Simulation summary

HgSnSe2 (P-6m2, hexagonal) / r2SCAN+rVV10 (remark: doubtful) / c lattice constant 18.00 angstrom
Mg3Cd2O5 (I4/mmm), -1.2% biaxial strain in the (100) plane / DFT-PBEsol / c lattice constant 21.97 angstrom / crystallographic density Dx 5.699 g/cm3 / average distance from each atom to its closest neighbor 2.146 angstrom / shortest center-to-vertex distance in the Mg coordination polyhedron 2.026 angstrom / maximum distance from Mg to its first-shell neighbors 2.240 angstrom / relative change in the (100) interplanar spacing 0.943 %
roquesite (copper indium disulfide), biaxially strained by -1% in the (100) plane / DFT-PBE / c lattice constant 11.12 angstrom / crystallographic density Dx 4.640 g/cm3 / average distance from each atom to its closest neighbor 2.371 angstrom / shortest center-to-vertex distance in the In coordination polyhedron 2.513 angstrom / maximum distance from In to its first-shell neighbors 2.515 angstrom / relative change in the (100) interplanar spacing 1.284 % [experiment: unstrained CuInS2 (I-42d): a = 5.523, c = 11.125 Å (single crystal, powder X-ray diffraction); unstrained CuInS2 (chalcopyrite, I-42d): density = 4.74 g/cm³ (298 K)]
SnPb2Ge3 (I-4m2), +4.5% uniaxial strain along [100] / DFT-PBEsol / c lattice constant 18.35 angstrom / crystallographic density Dx 6.679 g/cm3 / average distance from each atom to its closest neighbor 2.709 angstrom / shortest center-to-vertex distance in the Ge coordination polyhedron 2.675 angstrom / maximum distance from Ge to its first-shell neighbors 2.759 angstrom / mean lateral strain ε_lat -1.268 %
Al4P3As (R3m), -0.5% uniaxial strain along [11-20] / DFT-PBEsol / c lattice constant 76.59 angstrom / crystallographic density Dx 2.725 g/cm3 / average distance from each atom to its closest neighbor 2.377 angstrom / shortest center-to-vertex distance in the Al coordination polyhedron 2.368 angstrom / maximum distance from Al to its first-shell neighbors 2.453 angstrom / mean lateral strain ε_lat 0.131 %
Nb2SnPbO6 (P4/mmm, tetragonal), biaxially strained by +0.8% in the (100) plane / DFT-PBEsol / c lattice constant 8.115 angstrom / crystallographic density Dx 7.631 g/cm3 / average distance from each atom to its closest neighbor 2.185 angstrom / shortest center-to-vertex distance in the Sn coordination polyhedron 2.849 angstrom / maximum distance from Sn to its first-shell neighbors 2.868 angstrom / relative change in the (100) interplanar spacing -0.508 %
NbTa3HfC5 (I4mm, tetragonal), biaxially strained by +1.5% in the (100) plane / DFT-PBEsol / c lattice constant 22.68 angstrom / crystallographic density Dx 12.70 g/cm3 / average distance from each atom to its closest neighbor 2.240 angstrom / shortest center-to-vertex distance in the Ta coordination polyhedron 2.230 angstrom / maximum distance from Ta to its first-shell neighbors 2.265 angstrom / relative change in the (100) interplanar spacing -0.869 %
AlGa3As4 (I-42m, tetragonal), biaxially strained by +1% in the (100) plane / DFT-r2SCAN / c lattice constant 11.45 angstrom / crystallographic density Dx 4.829 g/cm3 / average distance from each atom to its closest neighbor 2.463 angstrom / shortest center-to-vertex distance in the As coordination polyhedron 2.462 angstrom / maximum distance from As to its first-shell neighbors 2.465 angstrom / relative change in the (100) interplanar spacing -0.892 %
Ba2SrTi3O9 (P4mm), +3% biaxial strain in the (100) plane / DFT-PBEsol / c lattice constant 12.37 angstrom / crystallographic density Dx 5.564 g/cm3 / average distance from each atom to its closest neighbor 2.071 angstrom / shortest center-to-vertex distance in the Ba coordination polyhedron 2.786 angstrom / maximum distance from Ba to its first-shell neighbors 3.043 angstrom / relative change in the (100) interplanar spacing -1.947 %
Lu3CuS3Te2 (P-62m), -3% biaxial strain in the (10-10) plane / DFT-PBE / c lattice constant 4.172 angstrom / crystallographic density Dx 4.892 g/cm3 / average distance from each atom to its closest neighbor 2.469 angstrom / shortest center-to-vertex distance in the Te coordination polyhedron 2.924 angstrom / maximum distance from Te to its first-shell neighbors 2.950 angstrom / relative change in the (10-10) interplanar spacing 3.469 %
ZrCl3 (P63/mcm), -1.2% biaxial strain in the (10-10) plane / PBE+D3(BJ) / c lattice constant 5.926 angstrom / crystallographic density Dx 3.241 g/cm3 / average distance from each atom to its closest neighbor 2.535 angstrom / shortest center-to-vertex distance in the Zr coordination polyhedron 2.533 angstrom / maximum distance from Zr to its first-shell neighbors 2.536 angstrom / relative change in the (10-10) interplanar spacing 0.618 % [experiment: unstrained ZrCl3 (hexagonal): density = 3 g/cm³; unstrained ZrCl3 (β-TiCl3 type, P63/mcm): c = 6.14 Å (X-ray diffraction)]
NiCo3Si8 (R-3m, rhombohedral), +1% [11-20] uniaxial strain / DFT-PBE / c lattice constant 37.18 angstrom / crystallographic density Dx 4.917 g/cm3 / average distance from each atom to its closest neighbor 2.302 angstrom / shortest center-to-vertex distance in the Ni coordination polyhedron 2.337 angstrom / maximum distance from Ni to its first-shell neighbors 2.383 angstrom / mean lateral strain ε_lat -0.306 %